KRbY2Cd2As4 [Cm] was studied in PBEsol, where its volume per atom equals 26.4 Å^3/atom.
Within PBE, Al3N2As [P3m1, No. 156] is found to have a volume per atom of 13.9 Å^3/atom.
Within PBE, GaSb [Pmmn] is found to have a volume per atom of 24.2 Å^3/atom.
Within PET-MAD-S 1.6 (machine-learned potential), Sn2Cu5Ag [Pm, No. 6] (-2% biaxial strain in the (010) plane) is found to have a volume per atom of 14.6 Å^3/atom.
SnCuAg2 [I-4m2, No. 119] was studied in MACE-MPA-0 (machine-learned potential), where its volume per atom equals 17.8 Å^3/atom.
Y3Si6N11 [P4bm, No. 100] (at 3 GPa) was studied in r²SCAN, where its volume per atom equals 11.7 Å^3/atom.
Experiment gives MoN (P63mc) a volume of 10.01 Å³/atom (diffraction). Within PBEsol, MoN [P63/mmc, No. 194] is found to have a volume per atom of 9.8 Å^3/atom.
Within rVV10, GeBi2S2Te2 [R3m, No. 160] (at 1 GPa) is found to have a volume per atom of 28.3 Å^3/atom.